CaZnF4 (I41/a); a hybrid's calculation of manganese's light (HSE06 ΔSCF on r2SCAN+U's structure, scaled to measurement); Mn²⁺ emission energy: 2.19 eV
LuMg2SbO6 (R3); a hybrid's calculation of manganese's light (HSE06 ΔSCF on r2SCAN+U's structure, scaled to measurement); Mn²⁺ emission energy: 1.837 eV
kilchoanite (Ca3Si2O7); a hybrid's calculation of manganese's light (HSE06 ΔSCF on r2SCAN+U's structure, scaled to measurement); Mn²⁺ emission energy: 2.171 eV
Ca2Ge3O8 (C2/m); a hybrid's calculation of manganese's light (HSE06 ΔSCF on r2SCAN+U's structure, scaled to measurement); Mn²⁺ emission energy: 2.1 eV